Formula, Space group, Case, observed, Functional, Result
β-UCdO4, -, -, "a = 6.849 Å (X-ray powder diffraction, on the paper's own axes)", GGA-PBEsol, a 6.864 Å; unit cell dimension b 7.052 Å; lattice parameter c 3.500 Å
LaBiFe2O6, R32, -, -, SCAN, "near-Fermi-level density of states (DOS, window half-width ≈ 0.4 eV) 0.196 states/eV per atom; near-E_F spin polarization -35.16 %; maximum local spin moment 4.153 Bohr magnetons"
CmCl3 (10-10), P63/m, 6.4 Å film, -, GGA-PBEsol, net magnetization 1.8 Bohr magnetons per atom
TiNbRu2 (110), P4/mmm, 4.3 Å film, -, GGA-PBEsol, E_vac − E_F 4.4 eV
CuHg3Co4S8, R-3m, -, -, GGA-PBEsol, volume 17 Å³/atom
Sr2IrCoSi2, P-4m2, "point defect Ar_i^{×}, 24-atom cell", -, GGA-PBEsol, "near-Fermi-level density of states (DOS, window half-width ≈ 0.4 eV) 0.521 states/eV per atom"
Mg2ScPd, Cmcm, "Ti substituting for Sc, 1 in 6", -, PET-MAD-S 1.6 (machine-learned potential), ΔE_sub 1.1 eV
YTeBr, Pmmn, "two-dimensional crystal, 2 layers", -, r²SCAN+D3(BJ), CBM depth below vacuum 4.1 eV